| Compound | Space group | System | Theory | Result | lab value |
|---|---|---|---|---|---|
| RbFeCl3 | Pm-3m | -1.5% uniaxial strain along [001] | SCAN+rVV10 | maximum spin magnetic moment on a single atom 3.488 μ_B | unstrained RbFeCl3 (P63/mmc): ordered moment = 2 μB (for Fe, 1.6 K, neutron powder diffraction) |
| Ti4BC | Imma | at 4 GPa | r2SCAN | unit cell dimension a 6.080 Å; unit-cell edge length b 6.172 Å; cell parameter along the c axis 8.684 Å; calculated density 4.368 g cm⁻³; average nearest-neighbor distance 2.115 Å; minimum first-shell coordination distance d_min of Ti 2.107 Å | - |
| rhombohedral sulfur | #148 | (11-20)-plane biaxial strain: -2.25% | optPBE-vdW | cell volume per atom 24 Å³ per atom | unstrained S (R-3): volume = 24.10 Å³/atom (diffraction) |
| Y2CuZn4Ga3 | P-4m2 | - | PBEsol | mean density of states in a window of roughly ±0.2 eV centred on E_F 0.339 states/eV per atom | - |